Calculated properties

According to PBEsol, Mg$_5$Co$_9$P$_7$ [P$\bar{6}$] (under uniaxial strain of +2% in the [0001] direction, other dimensions fixed) has a density of states within about 0.4 eV of the Fermi energy of 0.652 states/eV per atom, an energy difference ΔE with respect to the unstrained lattice of 3.540 meV/atom and a stress along the uniaxial loading direction (positive for tension) of 4.619 GPa. At the PBEsol level, EuMg$_2$Bi$_2$ [P$\bar{3}$m1] (+1.6% isotropic strain within the (0001) plane) shows a (0001) out-of-plane strain of -1.258 %. At the EAM (force field) level, Ni3Pd [P-6m2] (remark: without LO-TO splitting) shows a highest optical phonon frequency at Γ of 287 cm⁻¹. According to Tersoff (force field), Ge$_3$Si$_5$ [Pmm2] (+3% isotropic strain within the (001) plane) has a softest optical mode frequency at q = 0 (negative if unstable) of 115.2 cm⁻¹. At the SevenNet-l3i5 (machine-learned potential) level, Co$_4$GeTi [P$\bar{6}$m2] (under 10 GPa pressure) shows a V/N of 11.2 Å^3/atom. According to PBEsol, cubic cesium silver indium chloride (-1% uniaxial deformation along [111]) has an energy difference ΔE with respect to the unstrained lattice of 0.309 meV/atom and a stress along the uniaxial loading direction (positive for tension) of -0.307 GPa. According to GLLB-SC, ilmenite CdTiO$_3$ (-2% isotropic strain within the (0001) plane) has a calculated bandgap energy of 5.17 eV. In experiments on CdTiO3 (R-3), the band gap is 3.98 eV (film, 125.07 nm, UV-Vis transmission). According to PET-OMat-S (machine-learned potential), Zr2WMo3N6 [P3m1] (-1% biaxial strain in the (11-20) plane) has a V/N of 10.7 Å^3/atom. According to PBE+D4+U, BaSrSi$_4$ [P$\bar{3}$m1] has a calculated bandgap energy of 0.00 eV. According to MACE-MPA-0 (machine-learned potential), SnSi7 [P-43m] has a V/N of 22.2 Å^3/atom. At the PBE level, ZrHf$_3$Si$_4$ [Pmm2] shows a calculated bandgap energy of 0.00 eV. At the r2SCAN level, RuO$_2$ [P4$_2$/mnm] shows a density of states within about 0.2 eV of the Fermi energy of 0.493 states/eV per atom. According to CHGNet 0.3.0+D3(BJ) (machine-learned potential), Li$_2$TaPO$_6$ [R3] has a softest optical mode frequency at q = 0 (negative if unstable) of 151.9 cm⁻¹. At the PET-OMAD-S (machine-learned potential) level, Cd$_2$BiCl [R$\bar{3}$m] shows a ΔH$_f$ of -0.22 eV atom⁻¹. According to PET-OMat-S (machine-learned potential), V$_4$NbC$_5$ [I4/mmm] has an elastic stiffness coefficient c$_{44}$ of 164.4 GPa. At the PBEsol level, a two-dimensional structure of BiSb$_3$Se$_3$Te$_3$ (uniaxially strained in-plane by +2%, normal to a shortest lattice vector) shows a unit-cell parameter a of 4.125 angstrom, a unit-cell parameter b of 7.327 angstrom, an avg. NN distance r$_{NN}$ of 2.862 angstrom, a vertical height h between the lowest and highest atoms of 7.286 angstrom, a shortest bond length from Se to its first coordination sphere of 2.711 angstrom and a distance from Se to its farthest first-shell neighbor of 2.902 angstrom.